Calculated properties

* tetragonal YPt2Ni (P4/mmm): r²SCAN average DOS within approximately ±0.2 eV of the Fermi level 0.621 states/eV per atom, average vF 3.625 10⁵ m/s, spin polarisation near the Fermi level -63.59 %, modulus of rigidity (Hill average) 73.20 GPa, modulus of elasticity (Hill average) 191.6 GPa, elastic modulus C11 236.2 GPa
* monoclinic TiW2NiSi4 (Pm): GAM average DOS within approximately ±0.2 eV of the Fermi level 0.666 states/eV per atom
* Np3Tl (Pm-3m): PBEsol average DOS within approximately ±0.2 eV of the Fermi level 3.364 states/eV per atom, average vF 1.313 10⁵ m/s, spin polarisation near the Fermi level 55.94 %, max. atomic spin moment ms 3.664 μ_B
* Sc3GeN (Pm-3m), at 3 GPa: HSE06 average DOS within approximately ±0.2 eV of the Fermi level 0.448 states/eV per atom
* trigonal Ti2SnSe6 (P-31m), external pressure of 1 GPa: TPSS average DOS within approximately ±0.2 eV of the Fermi level 0.316 states/eV per atom
* tetragonal Ni3P2 (P-4m2), +3% uniaxial strain parallel to [100]: HSE06 average DOS within approximately ±0.2 eV of the Fermi level 0.403 states/eV per atom, strain energy per atom -0.965 meV atom⁻¹, tension-positive uniaxial stress -0.062 GPa
* orthorhombic CuAu5In2 (Pmm2), +2% biaxial (010) strain at constant perpendicular cell length: PBEsol (remark: doubtful: the k-mesh, or the interpolation on it, may be too coarse) average DOS within approximately ±0.2 eV of the Fermi level 0.320 states/eV per atom
* infinite-layer LaNiO2, external pressure of 15 GPa: vdW-DF-cx average DOS within approximately ±0.2 eV of the Fermi level 0.310 states/eV per atom, average vF 4.897 10⁵ m/s, max. atomic spin moment ms 0.001 μ_B
* Zr5Ni2Au (P-4m2): GAM average DOS within approximately ±0.2 eV of the Fermi level 0.997 states/eV per atom
* tetragonal VRe8 (I4/mmm): r²SCAN average DOS within approximately ±0.2 eV of the Fermi level 0.882 states/eV per atom
* B2 PdIn, -3% (111) biaxial strain: HSE06 average DOS within approximately ±0.2 eV of the Fermi level 0.247 states/eV per atom, average vF 14.21 10⁵ m/s, strain energy per atom 17.11 meV atom⁻¹, half-trace of the in-plane stress tensor (compression negative) -6.307 GPa
* trigonal Hf3Se2Te4 (P-3m1): HSE06+D3(BJ) average DOS within approximately ±0.2 eV of the Fermi level 0.186 states/eV per atom
* tetragonal HfTiNbSn (P4mm), -0.8% (001) biaxial strain: r²SCAN average DOS within approximately ±0.2 eV of the Fermi level 0.648 states/eV per atom, average vF 4.028 10⁵ m/s, strain energy per atom 1.527 meV atom⁻¹, half-trace of the in-plane stress tensor (compression negative) -1.628 GPa
* trigonal Pt2In3 (P-3m1): LDA average DOS within approximately ±0.2 eV of the Fermi level 0.240 states/eV per atom
* Pt3Ni4Cu (I4/mmm), at 15 GPa: PBEsol average DOS within approximately ±0.2 eV of the Fermi level 1.622 states/eV per atom, spin polarisation near the Fermi level -26.79 %, max. atomic spin moment ms 0.341 μ_B
* tetragonal RuNi2Ga (P4/mmm), fixed FeNi2Ga cell: HISS average DOS within approximately ±0.2 eV of the Fermi level 0.252 states/eV per atom, spin polarisation near the Fermi level -31.80 %
* trigonal Co2AlPb2 (P-3m1): r2SCAN+rVV10 average DOS within approximately ±0.2 eV of the Fermi level 0.869 states/eV per atom
* LaAgZn2 (Fm-3m): HSE06 average DOS within approximately ±0.2 eV of the Fermi level 0.364 states/eV per atom, average vF 4.695 10⁵ m/s, modulus of rigidity (Hill average) 17.03 GPa, modulus of elasticity (Hill average) 46.83 GPa, elastic modulus C11 87.63 GPa, elastic modulus C12 49.58 GPa
* orthorhombic Co3Pd4Ni (Pmm2), -1% uniaxial strain parallel to [010]: r²SCAN average DOS within approximately ±0.2 eV of the Fermi level 0.865 states/eV per atom, spin polarisation near the Fermi level -71.54 %, max. atomic spin moment ms 2.163 μ_B
* rhombohedral Fe3NiSi4 (R3), external pressure of 7.5 GPa: GAM average DOS within approximately ±0.2 eV of the Fermi level 0.524 states/eV per atom, spin polarisation near the Fermi level -68.62 %, max. atomic spin moment ms 0.787 μ_B
* Fe2AlB2 (Cmmm): LDA (VWN) average DOS within approximately ±0.2 eV of the Fermi level 0.662 states/eV per atom, spin polarisation near the Fermi level -7.00 %, max. atomic spin moment ms 1.012 μ_B; vs expt.: ordered moment = 1.4 μB (orthorhombic AlFe2B2 type, for Fe, neutron powder diffraction)
* rhombohedral RuCo3Ag (R3m): LDA average DOS within approximately ±0.2 eV of the Fermi level 1.275 states/eV per atom, spin polarisation near the Fermi level -34.16 %, max. atomic spin moment ms 1.660 μ_B
* Sn4C2TeSe (P-6m2): r2SCAN+rVV10 average DOS within approximately ±0.2 eV of the Fermi level 0.387 states/eV per atom
* Nb6AgHg3 (Amm2): r2SCAN+SOC average DOS within approximately ±0.2 eV of the Fermi level 0.527 states/eV per atom